Computed values

In2NAs in Pmm2 / DFT-PBE / average volume per atom: 22 Å3/atom
cubic cesium calcium chloride, (110) biaxial strain, ε = -1.5% / r2SCAN+rVV10 / average volume per atom: 30 Å3/atom
K2SbNbO6 in P4/mmm, (001) biaxial strain, ε = -2.4% / PET-OMAD-S (machine-learned potential) / average volume per atom: 12 Å3/atom
PbSnTi2O6 in P4/mmm / DFT-PBE / average volume per atom: 12 Å3/atom
KGeI2Br in P4/mmm / SevenNet-0 (machine-learned potential) / average volume per atom: 39 Å3/atom
rock salt indium nitride / SCAN / average volume per atom: 13 Å3/atom; vs experimental value: InN (P63mc): volume = 15.39 Å³/atom (diffraction)
Ag2HfMoF12 in Cmmm / rev-vdW-DF2 (remark: doubtful) / average volume per atom: 16 Å3/atom
PbMg5S3Se3 in Cm, at a pressure of 2 GPa / SevenNet-0 (machine-learned potential) / average volume per atom: 26 Å3/atom
ordered GaSe0.75S0.25 in R3m, (0001) biaxial strain, ε = -0.8% / PET-OMat-S+D3(BJ) (machine-learned potential) / average volume per atom: 23 Å3/atom
C1b NiMnSb / PET-OMat-S (machine-learned potential) / average volume per atom: 17 Å3/atom; vs experimental value: volume = 17.23 Å³/atom (diffraction)
ordered CdSe0.5Te0.5 in R3m, (0001) biaxial strain, ε = +1.5% / DFT-PBE / average volume per atom: 34 Å3/atom
ordered InP0.5As0.5 in P-4m2, under uniaxial strain of +3% in the [001] direction / DFT-PBEsol / average volume per atom: 27 Å3/atom
ordered Cd0.5Hg0.5BeS2 in P3m1 / PBE+D3 / average volume per atom: 19 Å3/atom
Si2GeN4 in P1, +1% uniaxial strain along [010] / PET-OMat-S (machine-learned potential) / average volume per atom: 11 Å3/atom
ordered W0.75Mo0.25S2 in Imm2, (010) biaxial strain, ε = +1% / GFN1-xTB (tight binding) / average volume per atom: 17 Å3/atom
vanadium diiodide in P-3m1 / PBE+D3(BJ) / average volume per atom: 31 Å3/atom
Li6CdIn5 in P3m1, -2.4% biaxial strain in the (0001) plane / MACE-MPA-0 (machine-learned potential) / average volume per atom: 19 Å3/atom
aluminum niobate in P-4m2, at a pressure of 5 GPa / DFT-PBEsol / average volume per atom: 10 Å3/atom
ordered Sn0.5Ge0.5Te in Cm / PW91 / average volume per atom: 30 Å3/atom
LiC in Fm-3m / DFT-PBEsol (remark: doubtful) / average volume per atom: 9 Å3/atom; vs experimental value: LiC (Immm): volume = 11.99 Å³/atom (diffraction)
cesium bismuthide in Fm-3m / DFT (LDA) / average volume per atom: 45 Å3/atom
Sr2CaTa3O9 in P4/mmm / MACE-MPA-0 (machine-learned potential) / average volume per atom: 13 Å3/atom
CoV2RuO6 in R3 / DFT-r2SCAN (remark: doubtful) / average volume per atom: 10 Å3/atom
ScIn4GaN6 in C2/m / DFT-PBEsol / average volume per atom: 12 Å3/atom